Computed values

Within HSE06, the (100) surface of Be2HgZn3S6 in C2 (11.1 Å film) is found to have a calculated smallest direct gap of 3.315 eV. Pt2S3Se in C2/m was studied in HSE06+D3, where its calculated smallest direct gap equals 1.924 eV. Within r2SCAN, the (11-20) surface of Ga5N2PAs2 in R3m (3.6 Å film) is found to have a calculated smallest direct gap of 2.450 eV. The (11$\bar{2}$0) face of WAlLaO$_{6}$ in No. 149 (thickness t = 5.1 Å) was studied in HISS+SOC, where its calculated smallest direct gap equals 5.338 eV. Within HSE06, the (11$\bar{2}$0) face of SnGe$_{4}$SSe$_{4}$ in No. 160 (thickness t = 7.9 Å) is found to have a calculated smallest direct gap of 1.420 eV. Within N12, the (11-20) surface of ZnAlAsS in R3m (3.9 Å film) is found to have a calculated smallest direct gap of 2.780 eV. The (001) face of TlO$_{4}$Br in No. 62 (thickness t = 11.4 Å) was studied in HSE06, where its calculated smallest direct gap equals 4.912 eV. Within r2SCAN, CdSiN$_{2}$ in No. 33 is found to have a calculated smallest direct gap of 2.507 eV. The (110) face of YKFr$_{2}$Br$_{6}$ in No. 225 (thickness t = 8.2 Å) was studied in HSE06, where its calculated smallest direct gap equals 5.081 eV. Within HSE06, the (110) face of Sn$_{2}$MgSb$_{2}$ in No. 36 (thickness t = 9.1 Å) is found to have a calculated smallest direct gap of 0.423 eV. A nanosheet of orthorhombic silicon diphosphide in No. 62 (2-layer slab) was studied in HISS, where its calculated smallest direct gap equals 2.409 eV and its hole mass (harmonic mean over directions) equals 2.284 m_e. Experiment gives bulk SiP2 (orthorhombic layered, Pnma) a smallest direct gap of 2.26 eV (polarisation-resolved reflectance contrast). Within PBEsol, PdBaO$_{3}$ in No. 12 is found to have a calculated smallest direct gap of 1.660 eV. Within r2SCAN, the (100) face of GaCd$_{2}$AgSe$_{4}$ in No. 121 (thickness t = 15.0 Å) is found to have a calculated smallest direct gap of 1.249 eV. In experiments on bulk GaCd2AgSe4 (Pmn21), the band gap is 1.7 eV (293 K, optical absorption edge). The (010) surface of AgCdGaTe3 in Cm (6.7 Å film) was studied in PBEsol, where its calculated smallest direct gap equals 1.109 eV. The (11-20) surface of RbNaTeBr6 in P312 (14.7 Å film) was studied in HSE06, where its calculated smallest direct gap equals 2.179 eV. The (11-20) surface of Tl3AsSe3 in R3m (4.9 Å film) was studied in r2SCAN, where its calculated smallest direct gap equals 2.059 eV. When bulk Tl3AsSe3 (R3m) is measured, the band gap is 1.3 eV.